Compound	Symmetry	System	Method	Remark	Result	experiment
W7Ir	C2/m	-	SevenNet-0 (machine-learned potential)	-	formation energy from the elements -0.07 eV per atom	-
AgIn₂LiSe₄	I-4	-	GGA-PBEsol	doubtful	static ε_r 10.8	-
MoTa₄	I4/m	-	PBEsol+SOC	-	mean density of states in a window of roughly ±0.2 eV centred on E_F 1.088 states/eV per atom	-
Al₄MoPt₂Rh	P4mm	-	r2SCAN+SOC	-	mean density of states in a window of roughly ±0.2 eV centred on E_F 0.573 states/eV per atom	-
CsMg₄Sb₃	P4/mmm	P = 2 GPa	MACE-MPA-0 (machine-learned potential)	without LO-TO splitting	top zone-centre optical mode 261 1/cm	-
AlAsSSi	P3m1	in the AlPSiS lattice	r2SCAN+D3(BJ)	-	computed lowest direct bandgap 2.320 eV	-
Au₂NbTa	P4/mmm	-	MS0	-	average volume per atom 16.9 A^3/atom	-
CaO (quicklime)	-	+3% uniaxial deformation along [110]	HSE06	-	computed lowest direct bandgap 5.574 eV	unstrained CaO (Fm-3m): smallest direct gap = 7.08 eV (assigned to Γ though others put the least direct gap at X, at an unstated temperature)
YAl₂ (yttrium dialuminide)	P6/mmm	+2% (0001) biaxial strain, out-of-plane dimension fixed	GGA-PBEsol	without LO-TO splitting	top zone-centre optical mode 333 1/cm	-
GaAl3As4	P-43m	+3% biaxial strain in the (001) plane	HSE06	-	computed energy band gap 1.58 eV	unstrained Ga0.25Al0.75As (alloy, F-43m): band gap = 2.0 eV (300 K, indirect, Schottky barrier photoresponse)
Ca₄F₄SSe	C2/m	-	MS1	doubtful: it includes the strain energy of another functional's geometry	formation energy from the elements -3.22 eV per atom	-
ClK₂LiO	P4/mmm	-	r²SCAN	-	conduction-band effective mass 0.47 m₀	-